Simulation summary

Fe2O5P (P-1); r2SCAN+U (remark: the magnetic order is undecided); maximum local magnetic moment 4.00 μB; magnetization 0.52 T; ferromagnetic stabilization energy relative to the lowest competing magnetic order -0.1 meV per magnetic atom; vs expt.: Fe2O5P (Pnma): ordered moment = 4.22 μB (for Fe, the larger of two iron sites, at 12.1 K)